VMn4Ni15 (P4/mmm) / r2SCAN / Js 1.16 T / spin polarization P at the Fermi energy -30 %
Cs6CdF8 (R-3) / r2SCAN / effective mass of electrons 0.53 m0
EuI2 (Pnma) / r2SCAN+rVV10 / volume 40.6 Å³ per atom [measured: volume 41.82 Å³/atom (293 K, diffraction)]
monoclinic U2NpHfN4 (P2/m, no. 10) / r2SCAN / calculated energy gap 0.00 eV
tetragonal Mo5CrSi2 (P-4m2, no. 115) / r2SCAN / interband part of Im ε(ω) at a photon energy of 0.5 eV 74 / interband part of Im ε(ω) at a photon energy of 0.75 eV 51 / interband part of Im ε(ω) at a photon energy of 1 eV 43 / interband part of Im ε(ω) at a photon energy of 1.25 eV 31 / interband part of Im ε(ω) at a photon energy of 1.5 eV 31 / interband part of Im ε(ω) at a photon energy of 2 eV 36
NaMn2AcF8 (I-4) / r2SCAN+U / calculated energy gap 4.63 eV
monoclinic Ba2GdBiO6 (C2/m, no. 12) / r2SCAN / hole effective mass mh* at 16° from [100] 1.6 m0 / mh* (∥ b) 3.0 m0 / hole effective mass at 16 degrees from the direction perpendicular to the ab plane 3.4 m0
triclinic Na2ZnU2(C2O4)6·4H2O (P-1, no. 2) / r2SCAN+U / ⟨q_Bader⟩(Na) 0.91 e / ⟨q_Bader⟩(Zn) 1.45 e / ⟨q_Bader⟩(U) 2.81 e / ⟨q_Bader⟩(H) 0.64 e / ⟨q_Bader⟩(C) 1.76 e / ⟨q_Bader⟩(O) -1.25 e